Simulation summary

3C-silver, +0.75% biaxial strain parallel to (111) | DFT-r2SCAN (remark: doubtful: the k-mesh, or the interpolation on it, may be too coarse) | lattice constant a: 4.116 Å | density: 10.28 g/cm³ | mean distance to the nearest neighbour: 2.897 Å | shortest distance from Ag to its first shell of neighbours: 2.897 Å | strain normal to the (111) plane: -0.673 %; vs experimental value: unstrained Ag (Fm-3m): density 10.5 g/cm³ (bulk); unstrained Ag (fcc, Fm-3m): a = 4.086 Å (298 K)
Ti3Pd5 (space group P4/mmm), at 15 GPa | DFT-r2SCAN | lattice constant a: 3.196 Å | lattice constant c: 11.20 Å | density: 9.814 g/cm³ | mean distance to the nearest neighbour: 2.604 Å | shortest distance from Ti to its first shell of neighbours: 2.557 Å | longest distance from Ti to its first shell of neighbours: 3.196 Å; vs experimental value: Ti3Pd5 (tetragonal tP8, P4/mmm) at ambient pressure: a = 3.263, c = 11.436 Å
trigonal ordered W<sub>0.5</sub>Mo<sub>0.5</sub>O<sub>3</sub> (space group P3m1) | DFT-r2SCAN | lattice constant a: 5.410 Å | lattice constant c: 13.37 Å | density: 5.522 g/cm³ | mean distance to the nearest neighbour: 1.780 Å
monoclinic C<sub>8</sub>H<sub>4</sub>Cl<sub>2</sub>N<sub>2</sub> (space group C2/c), at p = 2 GPa | r2SCAN+D3(BJ) | lattice constant a: 3.600 Å | lattice constant b: 18.39 Å | lattice constant c: 10.30 Å | density: 1.942 g/cm³ | mean distance to the nearest neighbour: 1.249 Å | shortest distance from C to its first shell of neighbours: 1.081 Å; vs experimental value: C8H4Cl2N2 (C2/c): a = 3.828, b = 18.905, c = 10.887 Å (120 K, X-ray diffraction, on the paper's own axes)